With r2SCAN+rVV10, we obtain for Nd2BiN2 in I4/mmm, No. 139 a bulk modulus of 46 GPa.

Calculations on In4Al3P7 in Imm2, No. 44 with r²SCAN yield a formation energy of -0.53 eV/atom.

Calculations on the (111) face of PaAu2Sn in Fm-3m, No. 225 with GGA-PBEsol yield a surface energy of 1.11 J/m2.

Calculations on Eu3Ag2In9 in Immm, No. 71 with r2SCAN, Reuss's bound at 300 K yield a Reuss bulk modulus at 300 K by r2SCAN of 45.4 GPa.

Calculations on Rb2FeGeO4 in I-4 with r2SCAN+U yield a formation energy of -1.86 eV/atom.

Calculations on Lu3Cu6ScIn2O12 in C2/m, No. 12 (element: Cu) with PBEsol+U+V (U and V by linear response) yield a largest moment of an atom by PBEsol+U+V of 0.00 μB.

With AMSET without the carriers' screening of phonons (r2SCAN's bands fitted to HSE06's, with spin-orbit coupling), we obtain for Ca7Sn2Bi2 in R-3m, No. 166 (temperature: 900, bands: hse06, carriers: holes, doping: 19) a Seebeck coefficient with 10¹⁹ holes per cm³ at 900 K by AMSET of 461 μV/K, a peak power factor with holes at 900 K by AMSET of 3.6 μW/(cm K²), a peak power factor with holes at 900 K by AMSET along the best axis of 4.9 μW/(cm K²), a ratio of the best axis's peak power factor with holes at 900 K by AMSET to the worst axis's at that doping of 4.2 and a peak figure of merit with holes at 900 K for an assumed lattice of 0.30.

Calculations on the (001) surface of TaFe2Ru9Ga2Al4 in C2/m with r²SCAN yield a surface energy of 2.67 J/m2.

Calculations on the (010) face of MgAlSiP3 in Cc, No. 9 with r²SCAN yield an ionization potential of 5.64 eV.

With HSE, we obtain for BaPbHfTiS6 in P2_1/m, No. 11 a computed band gap of 1.38 eV.

With HSE, we obtain for AgPa3N4S2 in R3m a static dielectric constant of 24.0.

With strained cells' levels (r2SCAN, without spin-orbit coupling), we obtain for Se5S in P2/c (temperature: 600, bands: hse06, carriers: holes, doping: 19) a holes' deformation potential of 1.0 eV.

With Boltzmann equation in r2SCAN, we obtain for NdHfSi4C2N5 in Cc (temperature: 300) a mean lattice thermal conductivity in r2SCAN at 300 K of 3.3 W/(m K), a lattice thermal conductivity in its worst direction at 300 K by the Boltzmann equation in r2SCAN of 2.82 W/(m K), a ratio of the best direction's lattice thermal conductivity to the worst's at 300 K by the Boltzmann equation in r2SCAN of 1.27, a mean width of the phonons, as a share of their frequency, in r2SCAN at 300 K of 1.9 % and a share of the lattice thermal conductivity that is tunnelling between modes at 300 K by the Boltzmann equation in r2SCAN of 13.33 %.

With r²SCAN, we obtain for PbCuOTe in P4/nmm a magnetic moment of 0.00 μB/atom.

With r²SCAN, we obtain for the (211) surface of Ba2AlNbO6 in Fm-3m a surface energy of 1.19 J/m2.

Calculations on the (21-1) face of HfSnO4 in P2_1/c, No. 14 with r²SCAN yield a surface energy of 1.49 J/m2.

Calculations on LaV3O9 in P21/m with r²SCAN yield a shear modulus of 21 GPa and a Young's modulus of 59 GPa.

With r²SCAN, we obtain for tetrataenite (FeNi) a magnetic moment of 1.77 μB/atom. In the lab, Fe0.5Ni0.5 (alloy, Fm-3m) shows a saturation moment per atom of 1.69 μB (experimental value quoted from Swartzendruber et al.).

With r2SCAN+rVV10, we obtain for NaSbTeO6 in P321, No. 150 a bulk modulus of 121 GPa.

Calculations on Fe4NiRh in P3m1, No. 156 with r²SCAN yield a magnetic moment of 2.29 μB/atom.

With GGA-PBEsol, we obtain for LiMgB2H in R3m, No. 160 a volume of 9.6 Å³/atom.

With r²SCAN, we obtain for Sr2ScIrAsO3 in P4/nmm, No. 129 a density of 6.83 g/cm³, an energy above competing phases of -25 meV/atom, a cohesive energy of 5.85 eV/atom and a states at Fermi level of 0.15 per eV per atom.

With r²SCAN, we obtain for AgZn2GaSe4 in I-4, No. 82 a volume of 23.8 Å³/atom.

With r2SCAN, for the best-conducting or the mean polarisation, we obtain for Li3MgGe5 in Amm2, No. 38 (remark: above a zero of ε1 at 4.49 eV that is too damped to count) an energy of the lowest plasmon for the best-conducting or the mean polarisation of 15.78 eV.